DFT results

In the lab, BeO (wurtzite, P63mc) shows a band gap of 10.6 eV. At the HSE06 level, β-beryllia shows a calculated band-gap energy of 9.10 eV.
According to LDA, Al8Cu3Ir in P422 has a calculated band-gap energy of 0.00 eV.
As measured, BaS2 (C2/c) has a band gap of 2.72 eV (nanostructure, diffuse reflectance). At the DD-r2SCANH level, barium disulfide in I4/mcm (+1.5% biaxial strain in the (001) plane, other dimensions held) shows a calculated band-gap energy of 3.00 eV.
According to r2SCAN, lutetium tantalate in I4_1/a (remark: doubtful: two programs disagree under PBEsol) has a calculated band-gap energy of 4.88 eV.
At the HSE06 level, cesium hexafluorohafnate in P-3m1 shows a calculated band-gap energy of 9.38 eV.
According to HSE06, Li2InAlSe4 in I-4 has a calculated band-gap energy of 3.21 eV.
At the HSE06 level, Mg5Co in P4/mmm shows a calculated band-gap energy of 0.00 eV.
According to r2SCAN-L, Cd6S4TeSe in Cm has a calculated band-gap energy of 1.19 eV.
At the MS1 level, Na4In2PSb in Amm2 (on the lattice of Na4Ag2PSb) shows a calculated band-gap energy of 0.00 eV.
Experiment gives unstrained CsCdCl3 (P63/mmc) an optical gap of 4.75 eV (optical absorption). At the HSE06@PBE level, cubic caesium cadmium chloride in Pm-3m (+4.5% biaxial strain in the (001) plane) shows a calculated band-gap energy of 2.78 eV.
Experimentally, unstrained BiO2 (monoclinic, C2/c) has an optical gap of 2.0 eV (powder, UV-Vis diffuse reflectance). At the optB86b-vdW level, bismuth tetroxide in C2/c (+3% uniaxial strain along [001], other dimensions held) shows a calculated band-gap energy of 1.23 eV.
At the PBEsol+D3(BJ) level, BaMgO2 in P4/nmm (at 4 GPa) shows a calculated band-gap energy of 2.76 eV.